{"compound": "full-Heusler YPd2Sn", "method": "DFT-r2SCAN", "highest mode slope [cm-1/GPa]": 2.8, "highest mode Gruneisen parameter": 1.94, "least Gruneisen parameter of modes from 50 cm-1": 1.94, "bulk modulus [GPa]": 119}
{"compound": "orthorhombic SrNiF4", "space_group": "Cmc2_1, no. 36", "method": "r²SCAN+U", "highest mode slope [cm-1/GPa]": 9.5, "highest mode Gruneisen parameter": 1.36, "least Gruneisen parameter of modes from 50 cm-1": 0.2, "bulk modulus [GPa]": 73}
{"compound": "MnP-type ZrTe", "space_group": "Pnma", "method": "DFT-r2SCAN", "highest mode slope [cm-1/GPa]": 4.2, "highest mode Gruneisen parameter": 1.80, "least Gruneisen parameter of modes from 50 cm-1": 0.7, "bulk modulus [GPa]": 90}
{"compound": "CsCl-type MgRh", "space_group": "Pm-3m", "method": "DFT-r2SCAN", "highest mode slope [cm-1/GPa]": 3.8, "highest mode Gruneisen parameter": 1.70, "least Gruneisen parameter of modes from 50 cm-1": 1.7, "bulk modulus [GPa]": 128}
{"compound": "orthorhombic Ba2YCu3O7", "space_group": "Pmmm, no. 47", "observed": "bulk modulus 72.5 GPa (200 K, bulk YBCO with microcracks)", "method": "DFT-r2SCAN", "highest mode slope [cm-1/GPa]": 7.0, "highest mode Gruneisen parameter": 1.48, "least Gruneisen parameter of modes from 50 cm-1": 0.91, "bulk modulus [GPa]": 121}
{"compound": "orthorhombic Y2Ge3", "space_group": "Immm, no. 71", "method": "DFT-r2SCAN", "highest mode slope [cm-1/GPa]": 4.8, "highest mode Gruneisen parameter": 1.58, "least Gruneisen parameter of modes from 50 cm-1": 0.3, "bulk modulus [GPa]": 79}
{"compound": "γ-SeO2", "space_group": "Pmc2_1, no. 26", "method": "r²SCAN+rVV10", "highest mode slope [cm-1/GPa]": -2.6, "highest mode Gruneisen parameter": -0.08, "least Gruneisen parameter of modes from 50 cm-1": -0.12, "bulk modulus [GPa]": 27}
{"compound": "orthorhombic CoAl3", "space_group": "Pnma, no. 62", "method": "DFT-r2SCAN", "highest mode slope [cm-1/GPa]": 5.1, "highest mode Gruneisen parameter": 1.47, "least Gruneisen parameter of modes from 50 cm-1": -1.6, "bulk modulus [GPa]": 127}
{"compound": "mullite-type Bi2Fe4O9", "observed": "bulk modulus 74 GPa (X-ray diffraction in a diamond anvil cell)", "method": "r²SCAN+U", "highest mode slope [cm-1/GPa]": 5.4, "highest mode Gruneisen parameter": 0.57, "least Gruneisen parameter of modes from 50 cm-1": -2.6, "bulk modulus [GPa]": 87}
{"compound": "Cr2TiTe4", "space_group": "C2/m", "method": "r²SCAN+rVV10", "highest mode slope [cm-1/GPa]": 5.8, "highest mode Gruneisen parameter": 1.39, "least Gruneisen parameter of modes from 50 cm-1": 0.3, "bulk modulus [GPa]": 58}
{"compound": "tetragonal Gd2Mo2O7", "space_group": "I4_1/a, no. 88", "observed": "Gd2Mo2O7 (Fd-3m): bulk modulus 151.8 GPa (powder, 295 K, synchrotron XRD in a diamond anvil cell)", "method": "r²SCAN+U", "highest mode slope [cm-1/GPa]": 4.3, "highest mode Gruneisen parameter": 1.14, "least Gruneisen parameter of modes from 50 cm-1": 0.55, "bulk modulus [GPa]": 194}
{"compound": "hexagonal Mn3Ge", "observed": "bulk modulus 65.9 GPa (hexagonal kagome, antiferromagnetic, single crystal, 300 K, resonant ultrasound spectroscopy)", "method": "DFT-r2SCAN", "remark": "In frozen waves, with the same functional and other k-points, the mode nearest to the one at 105 cm⁻¹ lies at 118, so that frequency is doubtful; In frozen waves, with the same functional and other k-points, the mode nearest to the one at 132 cm⁻¹ lies at 144, so that frequency is doubtful", "highest mode slope [cm-1/GPa]": 5.0, "highest mode Gruneisen parameter": 1.35, "bulk modulus [GPa]": 71}